{"formula": "Ti2FeIr", "sg": "P4/mmm", "case": "(110) surface plane, 8.4 Å slab", "xc": "PET-OMat-S (machine-learned potential)", "surface energy γ [J m⁻²]": 2.04}
{"formula": "HfZrN2O", "sg": "I4mm", "case": "(100) surface plane, 6.0 Å slab", "xc": "HSE06", "calculated direct gap Eg,dir [eV]": 3.653}
{"formula": "K2AgAuTe2", "sg": "P-6m2", "xc": "HSE06", "remark": "doubtful: it includes the strain energy of another functional's geometry", "E_form [eV/atom]": -0.76}
{"formula": "Ga6PAs4Sb", "sg": "Cm", "case": "neutral Ga vacancy (site 1 of 6), 36-atom cell, from the pure elements", "xc": "OFR2", "remark": "doubtful: it includes the strain energy of another functional's geometry", "formation energy [eV]": 2.66}
{"formula": "Ga3AlP2Sb2", "sg": "P3m1", "case": "(11-20) surface plane, 10.2 Å slab", "xc": "r²SCAN", "surface energy γ [J m⁻²]": 0.45}
{"formula": "Co2Ag3Cu", "sg": "P3m1", "xc": "EAM (force field)", "V/N [Å3/atom]": 14.5}
{"formula": "Sr3ZnIn", "sg": "Cmcm", "case": "(001) surface plane, 11.3 Å slab", "xc": "HSE06", "remark": "doubtful: it includes the strain energy of another functional's geometry", "surface energy γ [J m⁻²]": 0.48}
{"formula": "Hg3Zn3Se2Te4", "sg": "Pmm2", "case": "neutral Hg vacancy (site 2 of 3), 24-atom cell", "xc": "HSE06", "calculated widest gap in the density of states around EF [eV]": 1.174, "calculated highest occupied to lowest unoccupied eigenvalue gap [eV]": 1.174}
{"formula": "L21 Co2FeSi", "case": "Zn replacing Si (Zn_Si), substituted fraction x = 1/8", "xc": "AM05", "electronic DOS in a window of about ±0.4 eV centered on the Fermi energy [states/eV per atom]": 1.000, "spin polarisation in the vicinity of the Fermi level [%]": -61.29, "net spin magnetic moment per cell [μB]": 42.68, "highest spin magnetic moment among all atomic sites [μB]": 2.753}
{"formula": "Pd2Au2Bi", "sg": "P4/mbm", "case": "(100) surface plane, 7.2 Å slab", "xc": "PBEsol", "remark": "doubtful: the cells may differ in a second way, such as a distortion that only some of them made, so their differences needn't come from the stated change", "surface energy γ [J m⁻²]": 0.93}
{"formula": "Cu2SiSeTe2", "sg": "Cmc21", "case": "(010) surface, 7.0 Å film", "xc": "r²SCAN", "calculated E_gap [eV]": 0.00}
{"formula": "In5P2Sb3", "sg": "Immm", "case": "(010) surface, 8.7 Å film", "xc": "LDA", "electronic DOS in a window of about ±0.2 eV centered on the Fermi energy [states/eV per atom]": 0.658}
{"formula": "In2AsSb", "sg": "P4/nmm", "case": "(100) surface plane, 11.3 Å slab", "xc": "PBEsol", "WF [eV]": 4.27}
{"formula": "phi-AgIn2", "sg": "I4/mcm", "case": "Zr replacing In (Zr_In), substituted fraction x = 1/16", "xc": "MS0", "remark": "doubtful: it includes the strain energy of another functional's geometry", "ΔE_sub [eV]": -0.20}
{"formula": "PtNi5Al6", "sg": "Cmmm", "case": "(010) surface plane, 6.2 Å slab", "xc": "r2SCAN+rVV10", "electronic DOS in a window of about ±0.2 eV centered on the Fermi energy [states/eV per atom]": 0.420}
{"formula": "MgTa2O6", "sg": "P42/mnm", "case": "Au substituting for Mg, 1 in 4", "observed": "MgTa2O6 (P42/mnm): optical gap = 4.28 eV (at an unstated temperature, from the absorption edge in transmission, on a single crystal)", "xc": "DD-RSH-CAM", "remark": "doubtful: a hybrid seldom loses a moment, so this one has probably kept a false state from its start", "calculated widest gap in the density of states around EF [eV]": 1.577, "calculated highest occupied to lowest unoccupied eigenvalue gap [eV]": 0.000, "net spin magnetic moment per cell [μB]": 0.000, "highest spin magnetic moment among all atomic sites [μB]": 0.000}
{"formula": "Fe10Si", "case": "(100) film, about 10 Å thick, with Co for the outermost Fe", "xc": "optPBE-vdW", "WF [eV]": 4.50}
{"formula": "Pb3SSeTe", "sg": "C2/m", "case": "(110) surface plane, 12.4 Å slab", "xc": "HISS", "ionization energy [eV]": 5.11}
{"formula": "Sr8SnPbO12", "sg": "R-3", "xc": "r²SCAN", "E_form [eV/atom]": -2.65}
{"formula": "Fe2Co2PtNi", "sg": "P-3m1", "case": "(10-10) surface plane, 14.0 Å slab", "xc": "WC", "calculated E_gap [eV]": 0.00}
{"formula": "Mg3Pd2AuGa3", "sg": "P-62m", "case": "Mn replacing Mg (Mn_Mg), substituted fraction x = 1/9", "xc": "HSE06", "ΔE_sub [eV]": 0.31}
{"formula": "Ta2ZnBr5Cl", "sg": "Cm", "xc": "r2SCAN+D3(BJ)", "average distance from Br to its 3 nearest neighbors [angstrom]": 2.664, "average distance from Cl to its 3 nearest neighbors [angstrom]": 2.652}
{"formula": "Ca4Pd2N", "sg": "I4/mmm", "case": "(100) surface plane, 7.0 Å slab", "xc": "rev-vdW-DF2", "remark": "doubtful: it includes the strain energy of another functional's geometry", "surface energy γ [J m⁻²]": 0.76}
{"formula": "Rb2CdZn2S4", "sg": "C2/m", "case": "(010) surface plane, 7.7 Å slab", "xc": "r2SCAN+D4", "EA [eV]": 2.87}
{"formula": "Sr2Ca2La4In7Sn", "sg": "R-3m", "case": "dopants far apart", "xc": "PET-MAD-S 1.6 (machine-learned potential)", "E(pair) − E(isolated defects) [eV]": -0.004}
{"formula": "CaBi2O4", "sg": "C2/m", "case": "(001) surface, 12.2 Å film", "xc": "SOGGA", "EA [eV]": 3.40}
{"formula": "La2CoAlO6", "sg": "R-3", "case": "(11-20) surface plane, 5.4 Å slab", "xc": "HISS", "remark": "doubtful: it includes the strain energy of another functional's geometry", "surface energy γ [J m⁻²]": 1.30}
{"formula": "niobium gallium carbide MAX phase", "sg": "P63/mmc", "case": "Pt replacing Ga (Pt_Ga), substituted fraction x = 1/8", "xc": "r²SCAN", "lattice parameter along the a axis [angstrom]": 3.146, "c [angstrom]": 13.54, "average distance from the dopant site to its 12 nearest neighbors [angstrom]": 2.993, "relative change in mean atomic volume [%]": 0.369}
{"formula": "BaScAuTe3", "sg": "P21/m", "case": "(010) surface plane, 13.0 Å slab", "xc": "PET-OMAD-S (machine-learned potential)", "surface energy γ [J m⁻²]": 0.46}
{"formula": "Mg2YBiO6", "sg": "R3", "case": "Sn replacing Bi (Sn_Bi), substituted fraction x = 1/4", "xc": "HSE06", "remark": "doubtful: it includes the strain energy of another functional's geometry", "ΔE_sub [eV]": -0.15}
{"formula": "scheelite-type LuVO4", "sg": "I41/a", "observed": "LuVO4 (I41/amd): band gap = 3.76 eV (optical absorption)", "xc": "r2SCAN+rVV10", "calculated direct gap Eg,dir [eV]": 2.934}
{"formula": "LaY5As6", "sg": "C2/m", "case": "neutral As self-interstitial (As_i), 36-atom simulation cell", "xc": "r²SCAN", "maximum host-atom displacement Δr_max [angstrom]": 0.569}